Computed values

2H-tungsten diselenide, +1% biaxial strain in the (0001) plane by LDA → atomic volume 19.9 Å3/atom [lab value: unstrained WSe2 (P63/mmc): volume 20.15 Å³/atom (diffraction)]
Ba$_{8}$H$_{2}$OSb$_{4}$ [I4/mmm] by PBEsol (remark: doubtful) → unit-cell parameter a 5.134 angstrom [lab value: a = 5.153, c = 37.917 Å (X-ray diffraction)]
ordered Hf$_{0.8}$Ti$_{0.2}$O$_{2}$ [C2/m] by MACE-MPA-0 (machine-learned potential) → B$_{0}$ 247 GPa
MoReSe$_{4}$ [Cm], on the lattice of MoReS4 by r2SCAN+rVV10 → DOS within ~0.2 eV of E$_{F}$ 0.351 states/eV per atom
Cd4Se3Te [Pmm2] by LDA → ΔE$_{f}$ -0.48 eV per atom
antimony [P4/mmm] by CHGNet 0.3.0 (machine-learned potential) → atomic volume 30.2 Å3/atom [lab value: Sb (R-3m): volume 29.96 Å³/atom (4 K, diffraction)]
SnGeO4 [F-43m] by PBE → atomic volume 25.2 Å3/atom
Cl$_{2}$NbS$_{2}$ [C2/m], -2.4% uniaxial strain along [100] by PBE+D3(BJ) → atomic volume 20.7 Å3/atom [lab value: unstrained Cl2NbS2 (C2/m): volume 21.90 Å³/atom (diffraction)]
beta-tridymite SiO2 [P63/mmc], +1.6% biaxial strain in the (10-10) plane, other dimensions held by PBE → calculated minimum direct band gap 5.095 eV [lab value: unstrained SiO2 (P42/mnm): optical gap 8.75 eV (single crystal, 290 K, optical absorption threshold)]
yttrium hexaboride [Pm-3m] by PET-OMAD-S (machine-learned potential) (remark: without LO-TO splitting) → ω$_{max}$(Γ) 1352 1/cm
N$_{2}$STi$_{2}$ [Cmc2$_{1}$] by SevenNet-l3i5+D3(BJ) (machine-learned potential) → atomic volume 16.9 Å3/atom
Se$_{6}$SnTaZr [P3m1], +1% uniaxial strain along [11-20] by rev-vdW-DF2 → DOS within ~0.2 eV of E$_{F}$ 0.309 states/eV per atom, energy relative to the unstrained structure 0.755 meV/atom, uniaxial stress (+ tensile, − compressive) 1.002 GPa